DFT results

formula & symmetry & system & experiment & method & result \\
\hline
TlSnF$_{3}$ & Cmcm, no. 63 & - & - & r2SCAN+rVV10 & theoretical density 6.51 g/cm^3; cohesive energy of the solid 3.94 eV per atom \\
tetragonal Pb$_{3}$O$_{4}$ & - & gap: HSE06, wavelength: 589, thickness: 500 & refractive index 2.42 (at 671 nm, mineralogical index in lithium light), size of the birefringence 0.01 (tetragonal, at 589 nm) & r2SCAN with independent particles and HSE06's gap, at long wavelengths & index of refraction n(λ → ∞) at the independent-particle level 2.26; Δn(ω→0) in the IPA 0.009 \\
double perovskite Pr$_{2}$FeCrO$_{6}$ & - & - & - & r²SCAN & theoretical density 6.82 g/cm^3; energy above the lowest-energy combination of other phases 8 meV/atom \\
Fe$_{3}$Cr$_{2}$O$_{7}$F$_{7}$ & Cm, no. 8 & - & - & GGA-PBE & formation energy per atom -1.86 eV per atom \\